Computed values

Zr₂S₂SeTe, freestanding sheet, with the lattice vectors of Mo₂S₂SeTe by r2SCAN -> electronic density of states near the Fermi level (within about 0.2 eV) 0.709 states/eV per atom
Li4BiFe3O8 (R-3m) by PBE+U -> max. atomic spin moment ms 4.250 μB
MoHfTe₄ (P-6m2), with the lattice vectors of MoReTe₄ by rev-vdW-DF2 -> electronic density of states near the Fermi level (within about 0.2 eV) 0.352 states/eV per atom
GeS (R3m) by AM05 -> volume 19.9 Å³/atom; vs experiment: GeS (Pnma): volume = 20.54 Å³/atom (diffraction)
fcc Cu, (110)-plane biaxial strain: +1.5% by PBE (remark: doubtful) -> min. Cu–1NN distance 2.538 Å, ε⊥ (normal to the (110) plane) -1.171 %
A7 Sb by PET-MAD-S 1.6 (machine-learned potential) -> volume 31.7 Å³/atom; vs experiment: volume = 29.99 Å³/atom (78 K, diffraction)
PbZrO₃ (Amm2) by PW91 -> calculated smallest valence-to-conduction band gap at the same k-point 2.912 eV
YSc₂AlN₄ (Cm), (100)-plane biaxial strain: +1.5% by PET-OMAD-S (machine-learned potential) -> energy relative to the unstrained structure 6.371 meV atom⁻¹, average in-plane stress (σxx + σyy)/2 (tensile > 0) 5.912 GPa
Ca2Sn (P63/mmc), on the lattice of Ca2Ge by PBE -> calculated bandgap 0.00 eV; vs experiment: unstrained Ca2Sn (Pnma): band gap = 0.9 eV (298 K)
stishovite (SiO₂) by r2SCAN -> bulk modulus B0 309 GPa; vs experiment: bulk modulus = 313 GPa (stishovite)
TiAs₂S₆ (Fdd2), with the lattice vectors of TiP₂S₆ by PBEsol -> calculated bandgap 1.11 eV
GeHf₂N₄ (Pm) by SevenNet-0 (machine-learned potential) -> bulk modulus B0 126 GPa
LiCo₂Al₃O₈ (R3m) by r2SCAN -> max. atomic spin moment ms 2.860 μB
cubic perovskite BaCrO3 (Pm-3m) by r2SCAN (remark: not the ground state) -> volume 12.1 Å³/atom
SiC (P-6m2), (0001)-plane biaxial strain: +3.6% by LDA -> me* 0.31 mₑ; vs experiment: unstrained SiC (alpha, wurtzite, P63mc): electron mass = 0.6 m_e (300 K)
CoNiGeSi (Pmm2), (100)-plane biaxial strain: -3% by PBEsol -> volume 11.7 Å³/atom
MoSTe (R3m) by HSE06@PBE -> calculated bandgap 0.75 eV
Ga2AlSbAs2 (Pm) by PBE -> bulk modulus B0 55 GPa
Fe₂CoPd (R-3m) by PBEsol -> calculated bandgap 0.00 eV
VTe₂, freestanding sheet by PBE -> in-plane ⟨Y2D⟩ 35.29 N/m, max. atomic spin moment ms 0.949 μB
MnFeAlAs (P2₁), uniaxial ε_[100] = +2%, ε⊥ = 0 by LDA -> electronic density of states near the Fermi level (within about 0.2 eV) 0.791 states/eV per atom, near-EF spin polarization -39.59 %, max. atomic spin moment ms 1.868 μB
ScAl₂F₉ (P4/mmm) by PBEsol (remark: doubtful) -> unit-cell edge length a 3.781 Å, unit-cell edge length c 11.17 Å, average Sc-site bond length (6 nearest neighbors) 1.937 Å
PtCu (Pm-3m) by PBE (remark: doubtful: it includes the strain energy of another functional's geometry) -> ΔHf -0.08 eV/atom
ordered InSe₀.₂₅S₀.₇₅ (Pm) by PBEsol (remark: without LO-TO splitting) -> highest Γ-point phonon frequency 308 cm-1
FeVO₃ (R3c), (0001)-plane biaxial strain: -1.5% by r2SCAN -> volume 9.8 Å³/atom
ordered NbAs₀.₂₅P₀.₇₅ (Cm) by PBE -> volume 16.4 Å³/atom
Zr₃CN (R3c), (0001)-plane biaxial strain: +2% by PBEsol -> ε⊥ (normal to the (0001) plane) -1.283 %
FeCoNi2 (Pmma), +1.6% biaxial strain in the (001) plane by PBEsol -> volume 10.8 Å³/atom
V₃In₂O₈ (P4bm) by PBE+U -> unit-cell edge length a 9.053 Å, unit-cell edge length c 5.673 Å
InN (F-43m) by PET-OMat-S (machine-learned potential) -> volume 16.1 Å³/atom; vs experiment: InN (P63mc): volume = 15.39 Å³/atom (diffraction)
InBiFe₂O₆ (R3) by revTPSS -> net spin moment 0.00 Bohr magnetons per atom
LaBiAl₂O₆ (P4/nbm) by PBE -> volume 11.1 Å³/atom